Calculated properties

Measurements on CuCsO (Cmcm) find a volume of 25.60 Å³/atom (diffraction). r2SCAN+U predicts that CuCsO (Cmcm) has a volume of 26.0 Å³ per atom.
strained cells' levels (r2SCAN, without spin-orbit coupling) gives Mg2Ge2As3P (C2) an electrons' deformation potential of 4.3 eV.
DFT-r2SCAN predicts that InZn (P6₃/mmc) has a shear modulus of 20 GPa and a Young's modulus of 54 GPa.
DFT-r2SCAN predicts that Au₇Ag₆ (R3̄m) has an energy of formation of 0.01 eV per atom.
DFT-r2SCAN predicts that Ni₂Fe₇ (P3̄m1) has a net moment of 2.38 μB per atom.
DFT-r2SCAN gives Lu₂Se (P6₃/mmc) an energy of formation of -1.18 eV per atom.
DFT-PBEsol gives Ni₂La₃Ge₂ (Pbcm) an energy of formation of -0.67 eV per atom.
DFT-PBEsol predicts that Ga₂Y (P6/mmm) has a shear modulus of 60 GPa and a Young's modulus of 144 GPa.
Experiment gives CrYB4 (Pbam) a density of 5.14 g/cm³ (CrYB4 type). DFT-r2SCAN gives CrYB₄ (Pbam) a density of 5.18 g/cm³, an energy above competing phases of -113 meV/atom, a cohesive energy of 6.10 eV/atom and a states at Fermi level of 0.04 per eV per atom.
DFT-r2SCAN predicts that Sc₂NaS₃ (P3̄m1) (spin-orbit: if heavy) has a logarithmic mean energy of the phonons that couple in r2SCAN, with any correction for spin-orbit coupling of 21.9 meV, a London penetration depth without defects in r2SCAN, with any correction for spin-orbit coupling of 74 nm, a coherence length without defects in r2SCAN, with any correction for spin-orbit coupling of 3032 nm and a product of λ and the phonons' mean square energy in r2SCAN, with any correction for spin-orbit coupling of 216 meV².
r2SCANh gives HgAg₂GeSe₄ (I4̄2m) an energy of formation of -0.28 eV per atom.
DFT-r2SCAN predicts that Ir₂MgSc₃ (P3̄m1) has an energy of formation of -0.82 eV per atom.